Compound & Space group & Case & Functional & Computed band gap [eV] & lab value \\
\hline
ordered Ga$_{0.125}$Al$_{0.875}$Sb$_{0.25}$As$_{0.75}$ & #25 & - & r2SCAN & 0.86 & - \\
ScHf4Rh5 & P4/mmm & (110) surface, 9.2 Å film & HISS & 0.00 & - \\
Mo-Cu-Ru-Ni compound MoCu$_{2}$Ru$_{2}$Ni$_{3}$ & #25 & - & HSE06 & 0.00 & - \\
ordered Hf$_{0.5}$Ti$_{0.5}$S$_{2}$ & #12 & - & HSE06+D3 & 1.14 & - \\
barium arsenide (Ba$_{2}$As) & #139 & (100)-oriented surface, 9.8 Å thick layer & HSE06 & 0.00 & - \\
Ti-Cu compound Ti$_{5}$Cu$_{3}$ & #229 & - & LDA & 0.00 & - \\
BaMgS2 & - & (001) film, about 9 Å thick (on the ordered crystal's own axes), with Pb for the outermost Ba & HISS & 2.44 & - \\
RuPt2Au & R-3m & (11-20) surface, 6.9 Å film & SOGGA & 0.00 & - \\
gadolinium copper oxide (GdCuO$_{2}$) & #166 & (11-20)-oriented surface, 7.2 Å thick layer & HSE06 & 3.28 & - \\
InAl2NP2 & Imm2 & - & HSE06 & 1.72 & - \\
Y-Sc-Ag compound Y$_{2}$ScAg & #123 & - & HISS & 0.00 & - \\
ordered In$_{1.5}$Al$_{0.5}$NP & #6 & - & PBEsol & 0.00 & - \\
Na$_{2}$MnBr$_{2}$Cl$_{2}$ & #25 & - & SCAN & 3.12 & - \\
La-Ag-In compound La$_{4}$AgIn & #123 & - & r2SCAN & 0.00 & - \\
ordered Cs$_{0.5}$Rb$_{0.5}$SbS$_{2}$ (100) surface & #5 & 19.7 Å thick layer & r2SCAN & 2.06 & - \\
silver arsenide (AgAs$_{2}$) & #14 & (001)-oriented surface, 11.6 Å thick layer & sX-LDA & 0.24 & - \\
Au$_{3}$SbBi$_{2}$ & - & (100) thin film, thickness ≈ 14 Å, indexed as {11-20} in the underlying hexagonal cell & HSE06 & 0.00 & - \\
HfZr2TiC2N2 & C2/m & - & HISS & 0.00 & - \\
hafnium sulfide (Hf$_{4}$S) & #13 & (001)-oriented surface, 8.6 Å thick layer & r2SCAN & 0.00 & - \\
Ca2Bi3 & C2/m & - & HSE06 & 0.00 & - \\
tantalum molybdenum sulfide (TaMo$_{2}$S$_{6}$) & #8 & - & r2SCAN+D3(BJ)-ATM & 0.00 & - \\
Zn-Au-Ag compound ZnAuAg$_{3}$ & #8 & - & HSE06 & 0.00 & - \\
cobalt titanium sulfide (CoTi$_{2}$S$_{4}$) & #12 & (100)-oriented surface, 5.5 Å thick layer & HSE06 & 0.00 & - \\
SiTe & #36 & - & SCAN+rVV10 & 0.66 & SiTe (amorphous): optical gap 1.24 eV (mobility edge to mobility edge transition, pump-probe reflectivity) \\
In$_{4}$AsP$_{3}$S$_{8}$Se$_{8}$ & #5 & - & PBEsol & 1.34 & - \\
Pd-Au compound Pd$_{4}$Au$_{5}$ & #139 & (100)-oriented surface, 8.5 Å thick layer & HSE06 & 0.00 & - \\
NiCl2 & P63mc & sheet, 3 layers & MS2 & 2.29 & bulk NiCl2 (R-3m): band gap 4.7 eV (single crystal, 100 K, photoconductivity) \\
Zn2SiO4 & I-42m & (100) surface, 7.1 Å film & LDA & 2.50 & bulk Zn2SiO4 (willemite, R-3): band gap 5.4 eV \\
Ag2Zn2TeO6 & C2/m & - & HSE06 & 2.11 & - \\
magnesium lead sulfide (MgPb$_{3}$S$_{4}$) & #166 & (11-20)-oriented surface, 4.0 Å thick layer & HSE06 & 3.08 & - \\
sodium copper zirconium sulfide (Na$_{2}$Cu$_{2}$ZrS$_{4}$) & #12 & - & HSE06 & 0.92 & - \\
Sc-Ni-Al compound ScNi$_{2}$Al & #225 & - & PBEsol & 0.00 & - \\